Al₂NP (#160), -0.5% axial strain in the [112̄0] direction by PBE+D3 => cell volume per atom 15 Å³/atom
ordered AlAs₀.₈₇₅Sb₀.₁₂₅ (#6), +1% isotropic strain within the (001) plane by PET-OMat-S (machine-learned potential) => cell volume per atom 25 Å³/atom
HgZnSTe (#156), external pressure of 4.5 GPa by Stillinger-Weber (force field) => cell volume per atom 25 Å³/atom
CdGa₂HfO₆ (#164) by PBE+D3(BJ) => cell volume per atom 12 Å³/atom
In₃P₂As (#8) by MACE-MPA-0 (machine-learned potential) => cell volume per atom 28 Å³/atom
LaKO₂ (#194), external pressure of 1.5 GPa by SCAN => cell volume per atom 22 Å³/atom; vs measured: LaKO2 (R-3m) at ambient pressure: volume 18.49 Å³/atom (diffraction)
1T-PtSe₂, +2.4% isotropic strain within the (0001) plane by DFT-LDA => cell volume per atom 20 Å³/atom; vs measured: unstrained PtSe2 (P-3m1): volume 20.18 Å³/atom (diffraction)
Hf2N (P42/mnm), +2.25% biaxial strain in the (001) plane by PET-MAD-S 1.6 (machine-learned potential) => cell volume per atom 16 Å³/atom
V₃RuCo₂Si₃ (#44), -1.2% isotropic strain within the (001) plane by CHGNet 0.3.0 (machine-learned potential) => cell volume per atom 15 Å³/atom
Hf₃Si₃N₈ (#159) by PET-OMAD-S (machine-learned potential) => cell volume per atom 13 Å³/atom
HfNbC2 (P4/mmm) by MACE-MPA-0 (machine-learned potential) => cell volume per atom 12 Å³/atom
4H-SiC, P63mc starting geometry (form 2) by r²SCAN => cell volume per atom 10 Å³/atom; vs measured: SiC (24-layer polytype, R3m): volume 10.37 Å³/atom (diffraction)